First-principles data

formula, symmetry, case, functional, result, experiment
Na2O, Fm-3m, -, HSE, theoretical E_gap 3.4 eV, -
CaCAs2, R-3m, -, PET-OMat-S (machine-learned potential), G_Hill 4.71 GPa; E_VRH 13.33 GPa; C11 30.54 GPa; C12 19.87 GPa; C13 21.51 GPa; C33 64.75 GPa, -
chalcopyrite silver gallium disulfide, "I-42d, tetragonal", -, GGA-PBEsol, mass density 4.796 g/cm^3; avg. NN distance r_NN 2.340 Å; lattice parameter a 5.650 Å; S-site bond length averaged over the 4 nearest neighbours 2.394 Å, "density = 4.72 g/cm³ (chalcopyrite, X-ray), a = 5.742, c = 10.26 Å (single crystal)"
Ti2Cd, "I4/mmm, tetragonal", -, r²SCAN, V/N 18 A^3/atom, volume = 18.36 Å³/atom (diffraction)
hcp zinc metal, -, -, DFT-LDA, DOS within ~0.2 eV of E_F 0.182 states/eV per atom, -
ceria (ceric oxide), "Fm-3m, cubic", -2% biaxial strain parallel to (001), SevenNet-0 (machine-learned potential), energy difference ΔE with respect to the unstrained lattice 11.15 meV atom⁻¹; average in-plane stress (tensile positive) -6.580 GPa, -
HfScB4, "Pmmm, orthorhombic", -, PET-OMAD-S (machine-learned potential), transverse sound velocity v_t of the polycrystalline aggregate 5.148 km/s; Debye temperature from elastic constants 786.0 K, -
Al4P3As, "P-4m2, tetragonal", -, r²SCAN, hole effective mass (harmonic mean over directions) 0.341 m0, -
NaPb3, "Pm-3m, cubic", -, GGA-PBEsol, bulk modulus B_0 39 GPa, -
TaVWC2, R3m, on the lattice of HfVWC2, r²SCAN, "DOS within ~0.2 eV of E_F 0.650 states/eV per atom; unscreened plasma energy averaged over polarisation directions 5.659 eV; in-plane Drude plasma frequency 5.318 eV; ħω_p,c 6.284 eV; direction-averaged ρλ 7.771 10⁻¹⁶ Ω m²; product of resistivity and electron mean free path in the ab plane 8.360 10⁻¹⁶ Ω m²", -
AlB2-type MgB2, P6/mmm, -1.5% uniaxial strain along [11-20], GGA-PBE, V/N 10 A^3/atom, unstrained MgB2 (P6/mmm): volume = 9.68 Å³/atom (diffraction)
GeSi3, "P3m1, trigonal", -, PET-OMAD-S (machine-learned potential), V/N 21 A^3/atom, -